First-principles data

hexagonal Li3Zn (space group No. 187) was studied in optB86b-vdW, where its average volume per atom equals 17.4 A^3/atom.
Within PBEsol, monoclinic H2CdO2 ((001) in-plane biaxial strain of +3%) is found to have an average volume per atom of 10.0 A^3/atom. As measured, unstrained H2CdO2 (Cm) has a volume of 9.85 Å³/atom (diffraction).
Within r2SCAN, rhombohedral MgCdO2 (space group No. 166) ((0001) in-plane biaxial strain of -1%) is found to have a unit cell dimension a of 3.109 Å, a length of lattice vector c of 15.86 Å, a ρ of 6.332 g/cm³, a mean NN distance of 2.181 Å, a shortest O–neighbor distance in the first coordination shell of 2.128 Å and a maximum distance from O to its first-shell neighbors of 2.339 Å.
rhombohedral CaYIrRh3 (space group No. 160) was studied in PBEsol, where its average volume per atom equals 17.3 A^3/atom.
Within mBJ, Ag2HgGeTeSSe2 (space group P1) (remark: doubtful) is found to have a reciprocal of the direction-averaged inverse hole effective mass of 0.829 mₑ.
Within r2SCAN, tetragonal Zn2GeTe4 (space group No. 121) (uniaxially strained by +1.5% along [100], zero transverse strain) (remark: without LO-TO splitting) is found to have a highest-frequency Γ mode without LO–TO splitting of 222 1/cm.
cubic strontium ferrate(IV) was studied in TPSS, where its magnetization M equals 0.70 μB per atom. In experiments on SrFeO3 (Pm-3m), the saturation moment per atom is 0.7 μB (in a saturating field, 4 K, pulsed-field magnetization along [111]).
Within PET-OMAD-S (machine-learned potential), tetragonal La2YGa (space group No. 123) is found to have a Hill shear modulus of 24.90 GPa, a modulus of elasticity (Hill average) of 63.40 GPa, an elastic stiffness c11 of 78.68 GPa, an elastic stiffness c12 of 25.40 GPa, an elastic stiffness c13 of 32.73 GPa and an elastic stiffness c33 of 81.14 GPa.
Within PBE0, CaSr2Br6 (space group R-3m) is found to have a computed lowest direct band-gap energy E_dir of 6.258 eV.
Within HSE06, orthorhombic VWAuPt (space group No. 47) (remark: without LO-TO splitting) is found to have a highest-frequency Γ mode without LO–TO splitting of 228 1/cm.
rhombohedral Mg2SeTe (space group No. 166) (uniaxially strained by +1% along [1-100], zero transverse strain) was studied in PBEsol, where its lowest Γ-point phonon frequency excluding acoustic modes (imaginary reported as negative) equals 73.96 1/cm.
Within HSE06, BaRh2GeAs (space group Fmm2) is found to have a density of states N(E) averaged over approximately E_F ± 0.4 eV of 0.353 states/eV per atom.
Within r²SCAN+D3(BJ), monoclinic NaLiH4O2BrI (space group No. 6) (external pressure of 4 GPa) is found to have a lowest Γ-point phonon frequency excluding acoustic modes (imaginary reported as negative) of 79.45 1/cm, an average ε_∞ of 3.006 and an orientationally averaged refractive index in the long-wavelength limit of 1.734.
Within PBEsol, orthorhombic BaMgZn2 (space group No. 38) is found to have a formation enthalpy of -0.08 eV atom⁻¹.
tetragonal HfAlS (space group No. 129) (at the lattice parameters of HfGaS) was studied in HSEsol+SOC, where its density of states N(E) averaged over approximately E_F ± 0.2 eV equals 0.202 states/eV per atom.
Within HSE12s, wolframite-type nickel molybdate (remark: not the ground state) is found to have a highest spin moment of any atom of 1.803 μB. Measurements on NiMoO4 (C2/m) find an ordered moment of 1.62 μB (for Ni, 1.5 K, neutron powder diffraction).
Within r²SCAN+D3(BJ), monoclinic Ge2STe3 (space group No. 8) ((001) in-plane biaxial strain of +0.8%) (remark: doubtful: a label or description may not fit the structure that was computed) is found to have a lowest Γ-point phonon frequency excluding acoustic modes (imaginary reported as negative) of 47.18 1/cm.
monoclinic AgSeO3 (space group No. 11) was studied in MACE-MPA-0 (machine-learned potential), where its lowest Γ-point phonon frequency excluding acoustic modes (imaginary reported as negative) equals -171.6 1/cm.
trigonal GaAl2PN2 (space group No. 156) was studied in PBEsol (remark: without LO-TO splitting), where its highest-frequency Γ mode without LO–TO splitting equals 699 1/cm.
Within PBEsol, orthorhombic cobalt monogermanide (space group No. 62) ((010) in-plane biaxial strain of -1%) is found to have an average volume per atom of 12.6 A^3/atom.
cubic RuCuTi2 (space group No. 225) was studied in PET-OMAD-S (machine-learned potential), where its formation enthalpy equals -0.34 eV atom⁻¹.
orthorhombic TiRh2 (space group No. 65) ((001) in-plane biaxial strain of -0.5%) was studied in PET-OMAD-S (machine-learned potential), where its ΔE vs. the undeformed cell equals 0.671 meV atom⁻¹ and its half-trace of the in-plane stress tensor (compression negative) equals -1.573 GPa.
Within HSEsol+SOC, orthorhombic TaNb2HfN4 (space group No. 25) is found to have a density of states N(E) averaged over approximately E_F ± 0.2 eV of 0.315 states/eV per atom.
tetragonal BaPtSnGe2 (space group No. 107) was studied in MACE-MPA-0 (machine-learned potential) (remark: without LO-TO splitting), where its highest-frequency Γ mode without LO–TO splitting equals 170 1/cm.